{"compound": "Mg3SeTe2", "space_group": "P63mc", "method": "SevenNet-l3i5 (machine-learned potential)", "K0 [GPa]": 35}
{"compound": "TaNbCo6", "space_group": "P4/mmm", "system": "+2.4% biaxial strain in the (100) plane, other dimensions held", "method": "SevenNet-0 (machine-learned potential)", "ΔE vs. the undeformed cell [meV atom⁻¹]": 18.50, "average in-plane stress (tensile positive) [GPa]": 9.521}
{"compound": "Ru5Si3", "space_group": "Pbam", "system": "+1.6% biaxial strain in the (001) plane", "method": "PBEsol", "remark": "doubtful: the average over energy may be far from the value at the Fermi level itself, and can even change the other way", "density of electronic states g(E) within roughly 0.4 eV on either side of the Fermi level [states/eV per atom]": 0.743}
{"compound": "wurtzite ZnS", "space_group": "P63mc", "system": "-3.6% uniaxial strain along [11-20]", "method": "PBEsol", "a-axis lattice constant [Å]": 3.791, "cell length c [Å]": 6.252, "volumetric mass density [g/cm³]": 4.270, "average nearest-neighbor distance ⟨dNN⟩ [Å]": 2.305, "minimum first-shell coordination distance d_min of S [Å]": 2.305, "largest S–ligand distance in the first coordination shell [Å]": 2.317, "measured": "unstrained ZnS (2H, P63mc): a = 3.819, c = 6.246 Å; unstrained ZnS (wurtzite 2H, P63mc): density 4.09 g/cm³ (X-ray density)"}
{"compound": "cubic perovskite CsHgF3", "space_group": "Pm-3m", "method": "PBEsol", "remark": "without LO-TO splitting", "highest Γ-point phonon frequency [1/cm]": 361}
{"compound": "BiSbS3", "system": "atomically thin sheet", "method": "PBE", "average nearest-neighbor distance ⟨dNN⟩ [Å]": 2.649, "thickness excluding van der Waals radii [Å]": 6.569, "a-axis lattice constant [Å]": 3.973, "b [Å]": 7.071, "average distance from the S site to its first coordination shell [Å]": 2.853}
{"compound": "Sn4S7Se", "space_group": "Cm", "method": "r2SCAN", "remark": "doubtful", "mh* (harmonic average over directions) [m_e]": 0.617}
{"compound": "Na3Li3P2", "space_group": "P3m1", "method": "PET-MAD-S 1.6 (machine-learned potential)", "E_f [eV/atom]": -0.57}
{"compound": "Fe5Co4Ni", "space_group": "R-3m", "system": "+0.75% biaxial strain in the (0001) plane", "method": "PBEsol", "a-axis lattice constant [Å]": 3.988, "cell length c [Å]": 24.11, "volumetric mass density [g/cm³]": 8.605, "average nearest-neighbor distance ⟨dNN⟩ [Å]": 2.403, "minimum first-shell coordination distance d_min of Ni [Å]": 2.426, "largest Ni–ligand distance in the first coordination shell [Å]": 2.445}
{"compound": "Zr3CN2", "space_group": "C2/m", "system": "C2/m order with 50% unlike pairs", "method": "r2SCAN", "remark": "doubtful: it includes the strain energy of another functional's geometry", "ΔE relative to the C2/m ordered structure (44% unlike pairs) [meV atom⁻¹]": 1.443}
{"compound": "PtS2", "space_group": "P-3m1", "method": "PBE+D3(BJ)", "remark": "without LO-TO splitting", "highest Γ-point phonon frequency [1/cm]": 332, "measured": "PtS2 (P-3m1): highest zone-centre phonon 343 cm⁻¹ (film, Raman)"}
{"compound": "Mg2CdSnS4", "space_group": "Pmm2", "method": "SCAN", "theoretical minimum vertical band gap [eV]": 0.729}
{"compound": "Si5C3Ge2", "space_group": "I-4m2", "system": "at 4.5 GPa", "method": "MACE-MPA-0 (machine-learned potential)", "remark": "doubtful: it relaxed to a cell whose proportions differ from the given one's by over 8%", "atomic volume [Å3/atom]": 13.6}
{"compound": "NiPSe3", "space_group": "R3", "system": "+1.5% biaxial strain in the (0001) plane", "method": "r²SCAN+rVV10", "electron effective mass [m_e]": 1.38}
{"compound": "BaAg2Al", "space_group": "R-3m", "method": "PET-OMat-S (machine-learned potential)", "K0 [GPa]": 40}
{"compound": "YHfC4", "space_group": "Pmmm", "system": "-1% biaxial strain in the (001) plane", "method": "PBEsol", "a-axis lattice constant [Å]": 2.706, "b [Å]": 3.578, "cell length c [Å]": 6.138, "volumetric mass density [g/cm³]": 8.813, "average nearest-neighbor distance ⟨dNN⟩ [Å]": 1.883, "minimum first-shell coordination distance d_min of Y [Å]": 2.706}
{"compound": "ZrSn2PtSe8", "system": "atomically thin sheet, +2.25% biaxial strain in its plane", "method": "PBE0@PBE", "theoretical bandgap energy [eV]": 1.62}
{"compound": "Ni6In2BiSb", "space_group": "Pmm2", "system": "+1% biaxial strain in the (100) plane, other dimensions held", "method": "PBEsol", "density of electronic states g(E) within roughly 0.2 eV on either side of the Fermi level [states/eV per atom]": 0.599, "ΔE vs. the undeformed cell [meV atom⁻¹]": 2.641, "average in-plane stress (tensile positive) [GPa]": 2.734}
{"compound": "cubic BaCl2", "space_group": "Fm-3m", "system": "-1.5% uniaxial strain along [001]", "method": "LDA", "remark": "doubtful", "electron effective mass [m_e]": 0.83}
{"compound": "2H-MoTe2", "space_group": "P63/mmc", "system": "+2% biaxial strain in the (0001) plane", "method": "GW (G₀W₀@PBE)", "theoretical minimum vertical band gap [eV]": 1.151, "measured": "unstrained MoTe2 (P63/mmc): smallest direct gap 1.03 eV (room-temperature photoluminescence)"}
{"compound": "NiAs", "space_group": "F-43m", "method": "SevenNet-l3i5 (machine-learned potential)", "E_f [eV/atom]": -0.02, "measured": "NiAs (P63/mmc): formation enthalpy -73.291 kJ/mol (single crystal, 298.15 K)"}
{"compound": "ZrTa7Si8", "space_group": "Amm2", "method": "r2SCAN", "theoretical bandgap energy [eV]": 0.00}
{"compound": "HfCo6Ge6", "space_group": "P6/mmm", "method": "SCAN", "density of electronic states g(E) within roughly 0.4 eV on either side of the Fermi level [states/eV per atom]": 0.522}
{"compound": "inverse spinel FeGa2O4", "space_group": "Imma", "method": "PBE+U", "net magnetic moment μ [μ_B/atom]": 0.00}
{"compound": "rock salt NbN", "method": "PBEsol", "density of electronic states g(E) within roughly 0.2 eV on either side of the Fermi level [states/eV per atom]": 0.478}
{"compound": "MnB2", "space_group": "P6/mmm", "system": "+2.25% biaxial strain in the (0001) plane", "method": "PET-OMat-S (machine-learned potential)", "atomic volume [Å3/atom]": 7.7, "measured": "unstrained MnB2 (P6/mmm): volume 7.92 Å³/atom (diffraction)"}
{"compound": "HgZnSe2", "space_group": "P3m1", "system": "P3m1 order with 38% unlike pairs", "method": "Stillinger-Weber (force field)", "c44 [GPa]": 17.81, "frequency of the highest optical mode at Γ in the computed cell [1/cm]": 321.1, "ΔE relative to the P3m1 ordered structure (25% unlike pairs) [meV atom⁻¹]": 0.001, "Poisson's ratio (Voigt–Reuss–Hill average)": 0.330, "polycrystalline P-wave velocity [km s⁻¹]": 3.583, "polycrystalline shear wave velocity [km s⁻¹]": 1.807}
{"compound": "SnGe3O8", "space_group": "Immm", "method": "PBEsol", "theoretical minimum vertical band gap [eV]": 1.184}
{"compound": "SiO2", "space_group": "I-4m2", "system": "+1.5% biaxial strain in the (100) plane", "method": "PBEsol", "remark": "doubtful", "mh* (harmonic average over directions) [m_e]": 2.671}
{"compound": "Cd2STe", "space_group": "Cm", "method": "PBEsol", "E_f [eV/atom]": -0.46}
{"compound": "ZnSnS2", "space_group": "Pm", "method": "MACE-MPA-0 (machine-learned potential)", "Voigt–Reuss–Hill shear modulus [GPa]": 10.71, "modulus of elasticity (Hill average) [GPa]": 29.42}
{"compound": "ZrPtS4", "system": "atomically thin sheet, +1.6% uniaxial strain along a shortest lattice vector", "method": "HSE06", "theoretical minimum vertical band gap [eV]": 2.065}